Calculated properties

Cd2 Mg1 Te4 Zn1 (P222_1) was studied in DFT-PBEsol, where its lattice parameter a equals 6.384 angstrom, its lattice parameter b equals 12.76 angstrom, its lattice parameter c equals 6.348 angstrom, its mass density equals 5.299 g/cc and its mean nearest-neighbor separation equals 2.718 angstrom. Within PBE0@PBE, Cd1 S2 Zn1 (Cm) ([100], [010] shear strain component = +1.8%) is found to have a theoretical bandgap energy of 3.3 eV. Within DFT-PBE, Mg2SnGeN4 (Pc) (+1.5% biaxial strain in the (100) plane, other dimensions held) is found to have a mean nearest-neighbor separation of 1.999 angstrom, a minimum first-shell distance around Sn of 2.072 angstrom and a maximum first-shell bond length around tin of 2.110 angstrom. monoclinic zirconium dioxide was studied in DFT-PBEsol, where its electron effective mass m* equals 1.41 mₑ. F7 Ga1 Na2 Ni1 (Imma) was studied in PBE+U, where its cell volume per atom equals 13 A^3/atom. A sheet of GeInSbTe4 was studied in DFT-PBEsol (remark: doubtful), where its work function φ equals 5.0 eV. Within PBE+D3, rutile-type silicon dioxide is found to have a formation energy per atom of -2.7 eV/atom. Experiment gives it a formation enthalpy of -874.4 kJ/mol, or -3.0207 eV/atom (stishovite, 298 K). Within GW (G0W0@PBE), Mg2 S3 Se1 Zn2 (P3m1) is found to have a theoretical bandgap energy of 2.9 eV. Nd2 Ni1 O4 (I4/mmm) (-1% biaxial strain parallel to (110)) was studied in DFT-PBEsol, where its out-of-plane strain normal to (110) equals 0.588 %. Al4Se3S (P3m1) was studied in PBE0@PBE, where its theoretical bandgap energy equals 2.6 eV. Within hybrid DFT (HSE06), brucite-type H2CoO2 (+1.6% biaxial strain parallel to (0001)) is found to have a net magnetization of 0.6 Bohr magnetons per atom. Within MACE-MPA-0 (machine-learned potential), Co2 Gd1 K1 O6 (P4/mmm) is found to have a bulk modulus of 145 GPa. Within DFT-PBEsol, Ge1 Sb2 Sn1 Te5 (P1) (P1 configuration, 56% heteroatomic pairs) is found to have a mass density of 6.395 g/cc, a mean nearest-neighbor separation of 2.904 angstrom, a lattice parameter a of 7.401 angstrom, a lattice parameter b of 7.409 angstrom and a lattice parameter c of 11.36 angstrom. Experiment gives Ge1 Sb2 Sn1 Te5 (trigonal, P-3m1) a density of 6.46 g/cm³ (X-ray density). C5 Nb3 Ta2 (R-3m) (ε_biax = +1% in the (0001) plane, all other strains zero) was studied in PET-OMat-S (machine-learned potential), where its strain energy E_s equals 4.675 meV per atom and its average in-plane stress (tensile positive) equals 6.437 GPa. GeBiSb3S7 (P3m1) was studied in optB86b-vdW, where its theoretical minimum direct band gap equals 0.450 eV. Within DFT (r2SCAN), O3-sodium cobalt oxide is found to have a cell volume per atom of 9 A^3/atom. K1 Li2 Mn1 O3 (Cmcm) was studied in PBE+U, where its lattice parameter a equals 8.511 angstrom, its lattice parameter b equals 6.773 angstrom and its lattice parameter c equals 6.216 angstrom. Ge4 Si2 Ta3 (C222) (uniaxial strain ∥ [001]: +2%, transverse dimensions constant) was studied in DFT-PBEsol (remark: doubtful), where its strain energy E_s equals 7.963 meV per atom. Cu (copper) was studied in optB88-vdW, where its bulk modulus equals 154 GPa. Experiment gives Cu (Fm-3m) a bulk modulus of 142 GPa (isothermal). C5 Si4 Sn1 (P3m1) (+3% uniaxial deformation along [1-100]) was studied in DFT-PBEsol, where its theoretical minimum direct band gap equals 2.379 eV. Within DFT-PBEsol, Pt1 S4 Zr1 (P2/m) is found to have an electron effective mass m* of 0.41 mₑ. rocksalt tin(II) sulfide (Fm-3m) was studied in DFT (r2SCAN), where its bulk modulus equals 59 GPa. In the lab, SnS (alpha) shows a bulk modulus of 36.6 GPa. Nb1 Pt1 S4 (P2/m) was studied in PBE+D3(BJ), where its formation energy per atom equals -0.6 eV/atom. Ag1 As1 Ca1 (P6_3/mmc) (+3% uniaxial deformation along [11-20]) was studied in DFT (r2SCAN), where its cell volume per atom equals 23 A^3/atom. In experiments on unstrained Ag1 As1 Ca1 (P-62m), the volume is 21.32 Å³/atom (diffraction). Within DFT-PBE, hcp iridium (P6_3/mmc) is found to have a bulk modulus of 358 GPa. In experiments on Ir (Fm-3m), the bulk modulus is 364 GPa. La1 Lu1 Mg1 Se4 (I4mm) was studied in DFT-PBEsol, where its mass density equals 6.273 g/cc, its mean nearest-neighbor separation equals 2.601 angstrom, its lattice parameter a equals 4.826 angstrom, its lattice parameter c equals 14.87 angstrom and its average Se-site bond length (2 nearest neighbors) equals 2.597 angstrom. Be2 Co1 Cr1 (Fm-3m) was studied in r2SCAN+rVV10, where its electronic DOS in a window of about ±0.2 eV centered on the Fermi energy equals 0.590 states/eV per atom, its Fermi velocity averaged over the Fermi surface equals 4.693 10⁵ m/s, its spin polarization near the Fermi level equals -35.92 % and its largest single-site spin moment (m_max) equals 2.708 Bohr magnetons. Ba2 Sb1 (Pnma) was studied in DFT-PBE, where its cell volume per atom equals 43 A^3/atom. Within DFT-PBE, Al1 N2 Sc1 (I4_1/amd) is found to have a mass density of 4.093 g/cc, a mean nearest-neighbor separation of 2.049 angstrom, a lattice parameter a of 4.395 angstrom, a lattice parameter c of 8.398 angstrom and a shortest Al nearest-neighbor distance of 1.999 angstrom. gamma′-Fe4N (Pm-3m) (no spin) was studied in rSCAN, where its electronic DOS in a window of about ±0.4 eV centered on the Fermi energy equals 2.101 states/eV per atom. WReS3Te (P21/m) was studied in rVV10, where its electronic DOS in a window of about ±0.4 eV centered on the Fermi energy equals 0.407 states/eV per atom, its Voigt–Reuss–Hill shear modulus equals 26.80 GPa, its isotropic Young's modulus in the Voigt–Reuss–Hill (VRH) scheme equals 67.51 GPa and its Hill-averaged Poisson ratio equals 0.260. Within MACE-MPA-0 (machine-learned potential), Al3 Co3 Mo1 Ti1 (R-3m) is found to have a formation energy per atom of -0.2 eV/atom.